Computed values

FeCoPtNi in Pmmm (-0.8% biaxial strain in the (010) plane) was studied in LDA, where its total magnetic moment per atom equals 1.35 Bohr magnetons per atom. When unstrained FeCoPtNi (alloy, Fm-3m) is measured, the saturation moment per atom is 1.452 μB (50 K, isothermal magnetization).